Computed values

According to DFT-PBEsol, Ni2CuAl3 (space group Cmmm) has a ΔHf of -0.54 eV/atom.

According to r²SCAN+rVV10, SrFeO2 (space group Cmcm) (remark: doubtful: it includes the strain energy of another functional's geometry) has a ΔHf of -2.20 eV/atom.

According to DFT-r2SCAN, HgAu2Li2Hf (space group Cm) has an average distance d_avg from Au to the 12 nearest atoms of 2.964 angstrom.

At the DFT-HSE06 level, TaLaO4 (space group P2/c) shows an atomic volume of 13.7 Å³/atom. Measurements on TaLaO4 (Cmc21) find a volume of 13.72 Å³/atom (diffraction).